{"compound": "orthorhombic CrTi₂HfN₄", "space_group": "Cmmm", "system": "+1% uniaxial strain along [010]", "method": "GGA-PBEsol", "magnetic moment [μB/atom]": 0.13}
{"compound": "Sn2GeSiO8", "space_group": "I-4", "method": "SevenNet-0 (machine-learned potential)", "elastic constant C44 [GPa]": 25.45, "Poisson's ratio (Hill average)": 0.389, "longitudinal speed of sound in a polycrystal [km/s]": 6.206, "transverse speed of sound in a polycrystal [km/s]": 2.646, "elastic Debye temperature [K]": 407.0}
{"compound": "monoclinic SbAs", "space_group": "C2/c", "method": "r2SCAN+D3(BJ)", "computed band gap [eV]": 0.00, "experiment": "SbAs (R3m): band gap = 0 eV (metallic, no gap)"}
{"compound": "monoclinic RuCo₂Ni", "space_group": "Cm", "method": "PET-OMat-S (machine-learned potential)", "formation energy [eV/atom]": 0.13}
{"compound": "trigonal Mg₄SnSiO₈", "space_group": "P3m1", "method": "SevenNet-l3i5+D3(BJ) (machine-learned potential)", "bulk modulus [GPa]": 109}
{"compound": "hexagonal Pd₃Co", "space_group": "P6₃/mmc", "system": "-0.75% biaxial strain in the (0001) plane", "method": "MACE-MPA-0 (machine-learned potential)", "volume [Å³/atom]": 14.4}
{"compound": "BaVO2H", "space_group": "P4/mmm", "method": "SCAN+rVV10", "magnetic moment [μB/atom]": 0.40}
{"compound": "rhombohedral Mo₅Ga₂C₃", "space_group": "R3̄m", "method": "SG4", "computed band gap [eV]": 0.00}
{"compound": "rhombohedral Al₆N₅Sb", "space_group": "R3", "method": "DFT-LDA", "computed band gap [eV]": 1.30}
{"compound": "monoclinic Pb₃GeO₈", "space_group": "P2", "method": "M06-2X", "computed band gap [eV]": 3.89}
{"compound": "NdNiO2", "space_group": "P4/mmm", "method": "optPBE-vdW", "volume [Å³/atom]": 12.7, "experiment": "volume = 12.61 Å³/atom (diffraction)"}
{"compound": "PSeF3", "space_group": "Pmn21", "system": "at 8 GPa", "method": "HSE06+D3", "computed band gap [eV]": 4.77}
{"compound": "ZnGaSnBi3", "space_group": "Imm2", "system": "+6.75% shear strain between [001] and [100]", "method": "HSE", "density of states within about 0.2 eV of the Fermi level [states/eV per atom]": 0.083, "energy relative to the unstrained cell [meV/atom]": 12.22, "shear stress [GPa]": 1.698}
{"compound": "monoclinic RuIrCo₄", "space_group": "C2/m", "method": "HSE", "remark": "doubtful: the cells may be in different spin or electronic states, so their differences needn't come from the stated change", "magnetic moment [μB/atom]": 1.86}
{"compound": "orthorhombic Zn₂Hg₂SSe₂Te", "space_group": "Amm2", "system": "on the lattice of Zn2Cd2SSe2Te", "method": "r²SCAN", "onset of strong absorption (10 per μm) [eV]": 2.090, "reflectance at 589 nm [%]": 29.55, "refractive index at 589 nm": 3.305, "extinction coefficient at 589 nm": 0.484, "refractive index at 193 nm": 2.005, "extinction coefficient at 193 nm": 1.770}
{"compound": "CoPb", "space_group": "C2/m", "method": "GGA-PBEsol", "volume [Å³/atom]": 17.5}